Simulation summary

- Ba2Bi2O5 [P21/c]: GGA-PBE mean atomic volume 19.7 Å3/atom
- rhombohedral Mo$_{2}$S$_{3}$Se [R3m, No. 160]: GFN1-xTB (tight binding) (remark: doubtful: it relaxed to a cell whose proportions differ from the given one's by over 8%) mean atomic volume 18.2 Å3/atom
- hexagonal HfN [P6$_{3}$mc, No. 186]: TPSS mean atomic volume 14.7 Å3/atom [experimental value: HfN (Fm-3m): volume 11.53 Å³/atom (diffraction)]
- trigonal SrMn$_{2}$P$_{2}$ [P-3m1, No. 164]: r2SCAN+rVV10 (remark: doubtful: it relaxed to a cell whose proportions differ from the given one's by over 8%) mean atomic volume 21.8 Å3/atom
- cubic Cs$_{2}$NaYCl$_{6}$ [Fm-3m, No. 225], under 1.5 GPa: GGA-PBEsol mean atomic volume 28.5 Å3/atom [experimental value: Cs2NaYCl6 (Fm-3m) at ambient pressure: volume 30.97 Å³/atom (diffraction)]
- Cs3BrI2 [C2/m], +3% biaxial strain in the (010) plane: SevenNet-l3i5+D3(BJ) (machine-learned potential) mean atomic volume 46.6 Å3/atom
- beta′-MoO3 [P21/c]: rev-vdW-DF2 mean atomic volume 13.1 Å3/atom [experimental value: volume 13.18 Å³/atom (diffraction)]
- orthorhombic CaCo$_{2}$O$_{4}$ [Cmcm, No. 63], -0.75% biaxial strain parallel to (001): LDA mean atomic volume 8.9 Å3/atom
- SrCaZrMnO6 [Pmmm]: MACE-MPA-0 (machine-learned potential) mean atomic volume 12.9 Å3/atom
- tetragonal Sr$_{2}$ZrRuO$_{6}$ [P4/mbm, No. 127]: GGA-PBE mean atomic volume 13.3 Å3/atom
- monoclinic SnSi$_{2}$O$_{6}$ [C2, No. 5]: vdW-DF-cx mean atomic volume 13.4 Å3/atom
- trigonal WMoAl$_{10}$ [P312, No. 149], under 4 GPa: GGA-PBE mean atomic volume 15.0 Å3/atom
- tetragonal TiTaCo$_{6}$ [P4/mmm, No. 123], +2% [100] uniaxial strain: PET-OMat-S (machine-learned potential) mean atomic volume 11.8 Å3/atom
- baddeleyite (ZrO$_{2}$), +3% biaxial strain parallel to (001): GGA-PBE mean atomic volume 12.5 Å3/atom [experimental value: unstrained ZrO2 (P21/c): volume 11.88 Å³/atom (diffraction)]
- Pb3CdSSe3 [R3m]: PET-OMAD-S (machine-learned potential) mean atomic volume 26.1 Å3/atom
- cubic perovskite BaFeO$_{3}$, spin-unpolarized: r²SCAN mean atomic volume 11.6 Å3/atom [experimental value: BaFeO3 (R3m): volume 13.08 Å³/atom (293 K, diffraction)]